Computed values

Calculations on B1 sodium bromide with PET-OMAD-S (machine-learned potential) yield a G$_{VRH}$ of 12.31 GPa, an isotropic Young's modulus in the Voigt–Reuss–Hill (VRH) scheme of 30.83 GPa, an elastic constant C$_{11}$ of 44.69 GPa, an elastic constant C$_{12}$ of 8.74 GPa, an elastic constant C$_{44}$ of 9.52 GPa and a highest Gamma-point phonon wavenumber of the calculated cell of 149.8 1/cm. As measured, NaBr (Fm-3m) has a shear modulus of 11.6 GPa, a Young's modulus of 28 GPa (cubic, polycrystal, 293 K), a C11 of 40.1 GPa (295 K), a C12 of 10.13 GPa (NaCl type, single crystal, 298 K, adiabatic) and a C44 of 10.15 GPa (single crystal, 298 K).

With DFT-r2SCAN, we obtain for D022 titanium trialuminide (I4/mmm) (6 GPa) a cell volume per atom of 14.9 Å³/atom.

With PET-MAD-S 1.6+D3(BJ) (machine-learned potential), we obtain for B1 lithium chloride (2 GPa) a cell volume per atom of 15.5 Å³/atom. Experiment gives LiCl (Fm-3m) at ambient pressure a volume of 17.00 Å³/atom (diffraction).

With PW91, we obtain for NiAs-type CuSn (P6$_{3}$/mmc) a ΔH$_{f}$ of -0.03 eV/atom.

With DFT-PBEsol, we obtain for zinc-blende GaAs (F-43m) (-3% biaxial strain in the (111) plane) an incompressibility of 85 GPa. Measurements on unstrained GaAs (F-43m) find a bulk modulus of 74.8 GPa (single crystal, 300 K, from single-crystal elastic constants).

With DFT-PBEsol, we obtain for Zr$_{2}$HfC$_{3}$ (I4/mmm) a crystal density of 8.750 g/cc, an average nearest-neighbor distance of 2.314 Å, a lattice parameter a of 3.287 Å, a lattice constant c of 13.95 Å and a ⟨d$_{NN}$⟩ (Zr site, 6-fold coordination) of 2.327 Å.

With PET-OMAD-S (machine-learned potential), we obtain for AlTiN (I$\bar{4}$m2) a cell volume per atom of 11.6 Å³/atom.

Calculations on wurtzite zinc selenide with GW (G0W0 from PBE) yield a calculated bandgap energy of 2.42 eV. In the lab, it shows a band gap of 2.8 eV (wurtzite).

Calculations on InScYN$_{3}$ (P3m1) with PET-OMat-S+D3(BJ) (machine-learned potential) (remark: without LO-TO splitting) yield a top zone-centre optical mode of 593 1/cm.

Calculations on CuIr (P4/mmm) with DFT-r2SCAN (remark: doubtful: it includes the strain energy of another functional's geometry) yield a ΔH$_{mix}$ from the Fm$\bar{3}$m end members Ir and Cu of 274.1 meV atom⁻¹.

With DFT-PBE, we obtain for C15 TaV2 (Fd-3m) (+1% biaxial strain in the (001) plane) an electronic DOS in a window of about ±0.2 eV centered on the Fermi energy of 1.282 states/eV per atom.

Calculations on cubic sodium sulphide (+1% equibiaxial strain in (001)) with GW (G0W0 from PBEsol) yield a calculated bandgap energy of 4.15 eV.

Calculations on zinc-blende AlP (F-43m) (+2% uniaxial strain along [001], other dimensions held) with GLLB-SC yield an electron effective mass m* of 0.34 m₀.

With PET-MAD-S 1.6 (machine-learned potential), we obtain for AgLa (Pm$\bar{3}$m) (remark: without LO-TO splitting) a top zone-centre optical mode of 91 1/cm.

Calculations on ZnTe (F-43m) with DFT (LDA) (remark: without LO-TO splitting) yield a top zone-centre optical mode of 194 1/cm. As measured, ZnTe (F-43m) has a highest zone-centre phonon of 177 cm⁻¹ (zinc blende, single crystal, 300 K, off-resonance Raman).

With DFT-PBEsol, we obtain for AgBaTeF (P4/nmm) (remark: without LO-TO splitting) a top zone-centre optical mode of 238 1/cm.

Calculations on Li$_{2}$NaP (Fm$\bar{3}$m) with DFT-PBEsol yield an incompressibility of 41 GPa.

With DFT-r2SCAN, we obtain for tetragonal tin monophosphide an electron-phonon resistivity at 300 K of 8.6 μΩ cm.

With DFT-PBEsol, we obtain for InPd2Sb (P-6m2) an elastic constant C$_{13}$ of 95.31 GPa, an elastic constant C$_{33}$ of 186.4 GPa, an elastic constant C$_{44}$ of 63.29 GPa, a direction-averaged Drude plasma frequency of 6.516 eV, a Drude ħω_p (ab-plane component) of 7.302 eV and an unscreened plasma frequency along c of 4.551 eV.

Calculations on tetragonal SrCdO2 (P4/mmm) with DFT-PBEsol yield a cell volume per atom of 14.9 Å³/atom.

Calculations on w-boron nitride (under +1.5% shear between [1$\bar{1}$00] and [0001]) with HSE03 yield a calculated bandgap energy of 6.25 eV. Experimentally, unstrained BN (hexagonal, P63/mmc) has a band gap of 6.4 eV (approximate).

Calculations on rock-salt potassium bromide (6 GPa) with DFT-PBE yield an incompressibility of 39 GPa. Experimentally, KBr (Fm-3m) at ambient pressure has a bulk modulus of 15.2 GPa.

With DFT-r2SCAN, we obtain for MoRu (R$\bar{3}$m) a cell volume per atom of 14.6 Å³/atom.

Calculations on B1 lead(II) sulfide (starting from the halite prototype) with PET-OMat-S (machine-learned potential) yield a cell volume per atom of 27.0 Å³/atom. Experiment gives it a volume of 26.15 Å³/atom (diffraction).